Computed values

According to r2SCAN+U, UV₂O₆ (P-1, #2) has a shear modulus of 79 GPa and a Young's modulus E of 212 GPa.
When HfCo (Pm-3m) is measured, the volume is 15.84 Å³/atom (diffraction). According to r2SCAN, B2 HfCo has a volume per atom of 15.8 Å³/atom.
According to r2SCAN, Zr₆Co₂N (P2₁/c, #14) has a calculated density of 6.94 g/cm^3, a ΔE vs. competing phases of 39 meV atom⁻¹, a cohesive energy of 5.94 eV/atom and a density of states at the Fermi energy of 0.75 per eV per atom.
At the the study of a defect (r2SCAN, against HSE06's band edges) level, chromium on a lattice site (Cr_B) in γ-orthorhombic elemental boron shows a defect formation energy (DFE) with E_F at the center of the band gap, under defect-favoring growth conditions of 4.01 eV.